Computed values

| formula | space group | system | method | remark | highest zone-center phonon [cm-1] | experimental value |
|---|---|---|---|---|---|---|
| Al3NiRu2 | P-3m1 | under an applied pressure of 7.5 GPa | HSE06 hybrid DFT | without LO-TO splitting | 385 | - |
| Cu5IrTi2 | C222 | - | PET-OMat-S (machine-learned potential) | without LO-TO splitting | 261 | - |
| FeMn2CrTa2 | C2/m | - | r2SCAN meta-GGA | doubtful; without LO-TO splitting | 396 | - |
| Zr2SnPtS8 | P3m1 | - | rVV10 | without LO-TO splitting | 339 | - |
| tetragonal perovskite NbKO3 | - | -2% [001] uniaxial strain | DFT (PBEsol) | without LO-TO splitting | 556 | unstrained NbKO3 (orthorhombic perovskite, Amm2): highest zone-centre phonon 600 cm⁻¹ (ceramic, 300 K, Raman) |
| tetradymite-type Bi2Te2Se | R-3m | +3% uniaxial strain along [1-100] | rVV10 | without LO-TO splitting | 138 | Bi2Te2Se (R-3m): highest zone-centre phonon 155 cm⁻¹ (at 10 K, by Raman scattering, on a single crystal) |
| CrNb5 | Cmmm | under an applied pressure of 10 GPa | DFT (PBEsol) | without LO-TO splitting | 267 | - |
| ScAs3S6 | R3m | in the ScAs3Se6 lattice | PET-OMAD-S+D3(BJ) (machine-learned potential) | without LO-TO splitting | 346 | - |
| Al3Ga3TeSe2S3 | P31m | +2% equibiaxial strain in (0001) | PET-OMat-S+D3(BJ) (machine-learned potential) | without LO-TO splitting | 406 | - |
| NiRu5 | P-6m2 | under an applied pressure of 20 GPa | PET-OMat-S (machine-learned potential) | without LO-TO splitting | 308 | - |
| Fr2ScInI6 | Fm-3m | - | HSE06 hybrid DFT | without LO-TO splitting | 197 | - |
| Na2CuNbS4 | I-42m | - | HSE06 hybrid DFT | without LO-TO splitting | 421 | - |